{"formula": "TlBiSe2", "sg": "R3m", "xc": "DFT (r2SCAN)", "softest optical mode frequency at q = 0 (negative if unstable) [cm-1]": 39.04}
{"formula": "AlNbO4", "sg": "F-43m", "xc": "PET-OMat-S (machine-learned potential)", "softest optical mode frequency at q = 0 (negative if unstable) [cm-1]": 51.92}
{"formula": "monoclinic CaP2", "sg": "P21/m, no. 11", "xc": "hybrid DFT (HSE06)", "remark": "doubtful: it relaxed to a cell whose proportions differ from the given one's by over 8%", "softest optical mode frequency at q = 0 (negative if unstable) [cm-1]": 113.2}
{"formula": "monoclinic ordered Ta5Mo0.5W0.5", "sg": "C2/m, no. 12", "case": "biaxially strained by -0.75% in the (001) plane", "xc": "DFT (r2SCAN)", "softest optical mode frequency at q = 0 (negative if unstable) [cm-1]": 71.25}
{"formula": "rhombohedral PtHgF6", "sg": "R-3, no. 148", "xc": "LDA+U", "softest optical mode frequency at q = 0 (negative if unstable) [cm-1]": 100.3}
{"formula": "cubic ordered BaZr0.5Ti0.5S3", "sg": "Fm-3m, no. 225", "xc": "MACE-MPA-0 (machine-learned potential)", "softest optical mode frequency at q = 0 (negative if unstable) [cm-1]": -88.38}
{"formula": "tetragonal IrPtSn4", "sg": "P4/mmm, no. 123", "case": "(001) biaxial strain, ε_∥ = +1.6%, ε_⊥ = 0", "xc": "PET-OMat-S (machine-learned potential)", "softest optical mode frequency at q = 0 (negative if unstable) [cm-1]": 70.28}
{"formula": "monoclinic NiBi2", "sg": "C2/m, no. 12", "xc": "rev-vdW-DF2", "softest optical mode frequency at q = 0 (negative if unstable) [cm-1]": 48.80}
{"formula": "InAlO2", "sg": "Cm", "xc": "rVV10", "softest optical mode frequency at q = 0 (negative if unstable) [cm-1]": 45.29}
{"formula": "hexagonal Hf2Nb2Al3", "sg": "P6/mmm, no. 191", "xc": "PET-OMat-S (machine-learned potential)", "softest optical mode frequency at q = 0 (negative if unstable) [cm-1]": 106.8}
{"formula": "β-Si3N4", "sg": "P63/m, no. 176", "case": "-2% [0001] uniaxial strain", "xc": "DFT (PBEsol)", "softest optical mode frequency at q = 0 (negative if unstable) [cm-1]": 177.8, "lattice thermal conductivity (κ_xx + κ_yy + κ_zz)/3 at 300 K [W m-1 K-1]": 153.6, "lattice thermal conductivity perpendicular to the c axis at 300 K [W m-1 K-1]": 103.4, "c-axis phonon thermal conductivity κ_ph at T = 300 K [W m-1 K-1]": 254.2, "κ_l,avg (300 K, no isotope scattering) [W m-1 K-1]": 160.1, "experiment": "unstrained Si3N4 (P63/m): thermal conductivity 30 W/(m K) (ceramic, hot-pressed, average of commercial grades), thermal conductivity 69 W/(m K) (in the basal plane, 300 K), thermal conductivity 180 W/(m K) (along c, 300 K)"}
{"formula": "tetragonal Pb2CdSnTe4", "sg": "P4mm, no. 99", "case": "biaxially strained by -1.6% in the (110) plane", "xc": "DFT (r2SCAN)", "softest optical mode frequency at q = 0 (negative if unstable) [cm-1]": -45.63}